DFT results

| Formula | Symmetry | Theory | Volume [Å³ per atom] | measured |
|---|---|---|---|---|
| HgNa4O3 | C2/m, #12 | DFT (r2SCAN) | 17 | - |
| EuLi2GeO4 | I-42m, #121 | DFT (r2SCAN) | 12 | - |
| Al2BaO4 | P212121, #19 | DFT (r2SCAN) | 15 | Al2BaO4 (P6322): volume = 14.88 Å³/atom (diffraction) |
| Cr(OH)2F·H2O | P21 | r2SCAN+U+rVV10 | 8 | - |
| VBr3 | P63/mcm | r2SCAN+rVV10 | 28 | - |
| SrSn2As2 | P-3m1 | hybrid DFT (HSE06) | 30 | SrSn2As2 (R3m): volume = 27.27 Å³/atom (diffraction) |
| AlBO3 | C2/c, #15 | DFT (r2SCAN) | 7 | AlBO3 (R-3c): volume = 7.91 Å³/atom (diffraction) |
| AlMnCa2O5 | Ima2, #46 | r2SCAN+U | 12 | volume = 11.87 Å³/atom (diffraction) |
| Co2GdS | P4mm, #99 | DFT (r2SCAN) | 16 | - |
| VTcO4 | Pc | r2SCAN+U | 10 | - |
| Mg3BaKAs3 | P4/nmm, #129 | r2SCAN+rVV10 | 26 | - |
| HgPbTl2Te4 | C222, #21 | r2SCAN+rVV10 | 35 | - |
| FeAsSe | P213, #198 | DFT (r2SCAN) | 17 | - |
| SrCsF3 | P4/mbm, #127 | DFT (r2SCAN) | 21 | - |
| Cr2Li10N7 | R-3, #148 | DFT (r2SCAN) | 11 | - |
| InLu2KTe4 | C2/m, #12 | HSEsol | 33 | - |
| InNi2Th2 | P4/mbm, #127 | DFT (r2SCAN) | 22 | - |
| CoFeO2(OH)2 | Pmc21 | r2SCAN+U+rVV10 | 9 | - |
| ReKCl6 | P42/m, #84 | DFT (PBE) | 30 | - |
| TiWP2 | Imm2 | DFT (PBE) | 15 | - |
| Pt2GdSi2 | P4/nmm, #129 | DFT (r2SCAN) | 17 | volume = 17.17 Å³/atom (diffraction) |
| CrCoLiO3 | C2/m, #12 | r2SCAN+U | 9 | - |
| TlHg2K | P63/mmc, #194 | DFT (r2SCAN) | 31 | - |
| PdNiNa2F6 | I4/m, #87 | DFT (PBE) | 13 | - |